First-principles data

As measured, Hf3N4 (I-43d) has a band gap of 1.8 eV (at an unstated temperature, by x-ray absorption and emission). We ran AM05 on hafnium nitride (Hf3N4) (C2/m, No. 12) and found that its calculated E_gap is 0.93 eV.
We ran r2SCAN on the Ir-Ni compound Ir4Ni (Immm, No. 71) and found that its lowest optical phonon frequency at Γ (imaginary shown as negative) is 105.9 cm-1.
When MgZr (P4/nmm) is calculated with PBEsol, the density of electronic states g(E) within roughly 0.2 eV on either side of the Fermi level is 0.641 states/eV per atom, the mean Fermi velocity ⟨v_F⟩ is 4.324 10⁵ m/s, the directionally averaged bare plasma frequency is 4.312 eV, the in-plane Drude plasma frequency is 4.582 eV, the free-carrier plasma energy in the c direction is 3.713 eV and the ρ × λ (directional average) is 14.42 10⁻¹⁶ Ω m².
When lanthanum nickel germanide (La2Ni3Ge) (P-6m2, No. 187) ((0001) biaxial strain, ε = +1%) is calculated with r2SCAN, the density of electronic states g(E) within roughly 0.2 eV on either side of the Fermi level is 0.651 states/eV per atom, the E_strain is 2.164 meV atom⁻¹ and the average in-plane stress (σ_xx + σ_yy)/2 (tensile > 0) is 1.687 GPa.
We ran r2SCAN on Th2NPO (P3m1) and found that its mass density is 9.011 g cm⁻³, its mean NN distance is 2.503 angstrom, its a is 4.034 angstrom, its unit cell dimension c is 6.865 angstrom and its mean bond length between the P site and its 12 nearest neighbours is 3.240 angstrom.
We ran LDA+U on Cr2S3Se (P3m1) (at 6 GPa) and found that its lowest optical phonon frequency at Γ (imaginary shown as negative) is 54.92 cm-1.
We ran DD-RSH-CAM on cesium silver rhodium chloride (Cs2AgRhCl6) (P-3m1, No. 164) and found that its calculated E_gap is 5.13 eV.
We ran r2SCAN on sodium silver gold fluoride (Na3Ag2AuF6) (C2/m, No. 12) ((001) biaxial strain, ε = +1.6%) and found that its maximum first-shell bond length around silver is 2.071 angstrom and its out-of-plane strain normal to (001) is -0.745 %.
When TaNbAsP (Pmm2) is calculated with SevenNet-l3i5 (machine-learned potential), the volume per atom is 17.0 A^3/atom.
As measured, unstrained ZnGeAs2 (I-42d) has a highest zone-centre phonon of 276 cm⁻¹ (room-temperature micro-Raman). We ran SevenNet-0 (machine-learned potential) on chalcopyrite ZnGeAs2 (I-42d, No. 122) (uniaxial strain ε = -3% along [100]) (remark: without LO-TO splitting) and found that its highest-frequency Γ mode without LO–TO splitting is 227 cm-1.
When the La-Zr compound LaZr3 (P-6m2, No. 187) is calculated with PET-OMat-S (machine-learned potential), the enthalpy of formation is 0.12 eV/atom.
When InBNP (Pmc21) is calculated with PET-OMAD-S (machine-learned potential) (remark: without LO-TO splitting), the highest-frequency Γ mode without LO–TO splitting is 886 cm-1.